Computed values

compound	space group	case	method	remark	result	measured
orthorhombic BaO2	Pnma	-	DFT (r2SCAN)	-	energy difference ΔE with respect to the I4/mmm phase 22.54 meV atom⁻¹	-
hexagonal-diamond Ge	-	-1.5% uniaxial strain along [11-20]	AM05	-	calculated energy gap 0.00 eV	-
rhombohedral IrCo3Si4	R3	+1% uniaxial strain along [0001]	SevenNet-0 (machine-learned potential)	-	wavenumber of the lowest-lying optical phonon at the Brillouin zone centre (negative if imaginary) 113.1 cm⁻¹	-
tetragonal MnFeNi2	I-4m2	+1.5% uniaxial strain along [100], other dimensions held	PET-OMat-S (machine-learned potential)	not the ground state	E_strained − E_unstrained 1.214 meV atom⁻¹; axial stress under uniaxial loading (tensile positive) 2.079 GPa	-
WMo	Cmme	-	DFT (r2SCAN)	-	bulk modulus B 296 GPa	-
monoclinic Ag5CuSn2	Pm	-3.6% uniaxial strain along [001]	DFT (PBE)	-	a-axis lattice constant 5.227 Å; cell length b 4.861 Å; c-axis lattice parameter 5.812 Å; density 9.450 g/cm3; mean NN distance 2.873 Å; d_min(Ag–first shell) 2.856 Å	-
hcp Tm	P63/mmc	-	DFT-LDA	-	volume per atom 28.2 Å³ per atom	volume 30.10 Å³/atom (diffraction)
tetragonal Pb2TiRuO6	I4/m	+1.6% uniaxial strain along [001]	DFT (PBEsol)	-	magnetization M 0.20 μB/atom	-